PBEsol gives TiRuAgAl (I-4m2) an average volume per atom of 14.8 Å^3/atom.

PBEsol predicts that LaIr2Al3 (Cmcm) has an average volume per atom of 18.1 Å^3/atom.

PBEsol predicts that rock-salt LaAs (Fm-3m) has an average volume per atom of 28.5 Å^3/atom. In experiments on it, the volume is 28.72 Å³/atom (diffraction).

PBEsol predicts that monoclinic BaPdIn (C2/m, No. 12) has an average volume per atom of 27.8 Å^3/atom.

HSE06 gives CuAlSTe (Ama2) an average volume per atom of 23.0 Å^3/atom.

MACE-MPA-0 (machine-learned potential) gives monoclinic TiVS3 (P21/m, No. 11) an average volume per atom of 16.6 Å^3/atom.

rSCAN gives orthorhombic YAgTeS (Cmm2, No. 35) an average volume per atom of 25.4 Å^3/atom.

MACE-MPA-0 (machine-learned potential) gives monoclinic Rh2CoSe6 (C2/m, No. 12) an average volume per atom of 19.0 Å^3/atom.

PBEsol predicts that tetragonal NbAl2W12 (I4/m, No. 87) has an average volume per atom of 15.7 Å^3/atom.

r2SCAN predicts that monoclinic Y6ZnSe5 (C2/m, No. 12) has an average volume per atom of 24.3 Å^3/atom.

rev-vdW-DF2 gives monoclinic ordered PtTe0.375Se0.625 (Cm, No. 8) an average volume per atom of 21.1 Å^3/atom.

r2SCAN predicts that tetragonal Ba4SbTe2Br (I4/mmm, No. 139) has an average volume per atom of 43.3 Å^3/atom.

PBEsol predicts that orthorhombic Ta5Pt (Cmmm, No. 65) has an average volume per atom of 17.1 Å^3/atom.

MACE-MPA-0 (machine-learned potential) gives tetragonal CaNiO (P42/mmc, No. 131) an average volume per atom of 16.2 Å^3/atom.

SCAN+rVV10 gives BaBeAsH (P3m1) an average volume per atom of 18.3 Å^3/atom.

r2SCAN+SOC predicts that LaIr (P63/mmc) has an average volume per atom of 25.1 Å^3/atom.